Computed values

When a 2D form of GaIn3Se3S is calculated with HSE06, the calculated smallest valence-to-conduction band gap at the same k-point is 2.378 eV.

We ran PET-OMat-S (machine-learned potential) on Ni7Hf4Ge6 (space group Im-3m) and found that its formation energy from the elements is -0.6 eV atom⁻¹.

We ran GW (G0W0 from PBEsol) on T2-Al2MgC2 and found that its calculated band gap is 2.5 eV.

We ran AM05 on Cr2TlKF6 (space group Fm-3m) (+2% biaxial strain in the (001) plane) and found that its atomic volume is 15 Å3/atom.

We ran PET-OMAD-S (machine-learned potential) on Hf2Mo3N5 (space group R-3m) and found that its shear modulus (VRH average) is 54.40 GPa, its Young's modulus E in the Hill approximation is 153.5 GPa, its elastic tensor component C11 is 374.8 GPa, its elastic tensor component C12 is 275.1 GPa, its elastic tensor component C13 is 222.2 GPa and its elastic tensor component C33 is 388.9 GPa.

Experimentally, AlN (P63mc) has a shear modulus of 131 GPa, a Young's modulus of 330 GPa (commercial ceramic), a Poisson's ratio of 0.26 and a longitudinal speed of sound of 10.4 km/s. When layered hexagonal aluminum nitride (started as P63/mmc) is calculated with PBEsol, the shear modulus (VRH average) is 121.7 GPa, the Young's modulus E in the Hill approximation is 305.4 GPa, the ΔE relative to the ZB phase is 70.45 meV per atom, the VRH Poisson's ratio is 0.255 and the vL (polycrystal) is 10.35 km/s.

In experiments on unstrained NiSe (P63/mmc), the volume is 15.55 Å³/atom (diffraction). When hexagonal nickel(II) selenide (space group P63/mmc) (-1% biaxial strain in the (0001) plane) is calculated with PBE, the atomic volume is 15 Å3/atom.

When thallium lead iodide (TlPbI3) (space group Pm-3m) (at 6 GPa) is calculated with rVV10, the lowest optical phonon frequency at Γ (imaginary shown as negative) is -53.14 cm^-1.

We ran LAK on In5RhSm (space group P4/mmm) and found that its calculated band gap is 0.0 eV.

When L12 Ni3Fe (+1.5% uniaxial strain along [111]) is calculated with MACE-MPA-0 (machine-learned potential), the strain energy Es is 2.495 meV per atom and the uniaxial stress (+ tensile, − compressive) is 4.749 GPa.

We ran MS2 on NiPtCoAl (space group Pmmm) and found that its mean density of states in a window of roughly ±0.2 eV centred on EF is 0.565 states/eV per atom, its average band velocity magnitude at EF is 3.232 10⁵ m/s, its spin polarisation in the vicinity of the Fermi level is -63.02 % and its highest spin moment of any atom is 1.586 Bohr magnetons.

We ran MEAM (force field) on Co6Cu (space group R-3m) (-1% biaxial strain in the (0001) plane) and found that its strain energy Es is 2.554 meV per atom and its mean biaxial stress (tension positive) is -3.732 GPa.

When SrGeCO (space group P3m1) is calculated with PBEsol, the mh* (harmonic average over directions) is 1.741 m_0.

We ran PBEsol on PdPtSe2S2 (space group P21/c) (-0.8% biaxial strain in the (001) plane) and found that its mh* (harmonic average over directions) is 0.611 m_0, its strain energy Es is 1.122 meV per atom and its mean biaxial stress (tension positive) is -1.001 GPa.

When Zn2NiPd (space group Pmmm) (+1.2% shear strain between [100] and [001]) is calculated with PBE (remark: without LO-TO splitting), the ω_max(Γ) is 221 cm^-1.

When GeSi15 (space group Amm2) is calculated with r2SCAN, the unit-cell parameter a is 7.717 Å, the unit-cell parameter b is 7.711 Å, the unit-cell parameter c is 10.89 Å, the volumetric mass density is 2.530 g/cc, the average distance from each atom to its closest neighbor is 2.355 Å and the shortest Ge–neighbor distance in the first coordination shell is 2.391 Å.

When LaCa2CP (space group P4mm) (+0.75% biaxial strain in the (001) plane) is calculated with r2SCAN, the atomic volume is 26 Å3/atom.

We ran LDA on ZnN2H4Se (space group P21) (on the lattice of ZnN2H4Te) and found that its effective mass of electrons is 0.36 m_0.

When magnesium germanium nitride (MgGeN2) (space group R3m) is calculated with r2SCAN, the atomic volume is 12 Å3/atom.

When AgNb (space group Pm-3m) is calculated with PBE (remark: doubtful: it includes the strain energy of another functional's geometry), the energy relative to the Pmma phase is 261.4 meV per atom.

When L12 PtCo3 is calculated with PBEsol, the lowest optical phonon frequency at Γ (imaginary shown as negative) is 117.6 cm^-1.

When Nb3WS7Se (space group P3m1) (at 3 GPa) is calculated with rev-vdW-DF2, the atomic volume is 18 Å3/atom.

When ZrHfSi2O8 (space group I-4m2) is calculated with PBE, the formation energy from the elements is -3.2 eV atom⁻¹.

We ran PBE on NbPbS2 (space group P63/mmc) (remark: doubtful: it includes the strain energy of another functional's geometry) and found that its formation energy from the elements is -0.9 eV atom⁻¹.

When Ti2AgYO6 (space group Pmn21) is calculated with r2SCAN, the atomic volume is 11 Å3/atom.

We ran PBE on BaSnP2O8 (space group C2/m) (+2.4% uniaxial strain along [001], other dimensions held) and found that its strain energy Es is 3.150 meV per atom and its uniaxial stress (+ tensile, − compressive) is 2.698 GPa.

When AlScO3 (space group C2/m) is calculated with PBEsol, the formation energy from the elements is -3.4 eV atom⁻¹.

We ran BLYP on lithium persulfide (LiS) (space group P63/mmc) and found that its atomic volume is 18 Å3/atom.

We ran r²SCAN+D4 on lithium hydroxide (LiOH) (space group P4/nmm) (-1% biaxial strain in the (001) plane) and found that its effective mass of electrons is 0.67 m_0.

We ran PBE on SnPbSi6 (space group P-42m) (remark: doubtful) and found that its shear modulus (VRH average) is 39.36 GPa, its Young's modulus E in the Hill approximation is 98.46 GPa, its elastic tensor component C11 is 103.7 GPa, its elastic tensor component C12 is 50.30 GPa, its elastic tensor component C13 is 43.58 GPa and its elastic tensor component C33 is 110.4 GPa.

When Al8P3As5 (space group Cm) (Cm order with 50% unlike pairs) is calculated with HSE06@PBE, the calculated band gap is 2.1 eV.

In the lab, GaP (zinc blende, F-43m) shows a highest zone-centre phonon of 367 cm⁻¹ (Raman spectroscopy). When gallium(III) phosphide (GaP) (space group P63/mmc) is calculated with rVV10 (remark: without LO-TO splitting), the ω_max(Γ) is 430 cm^-1.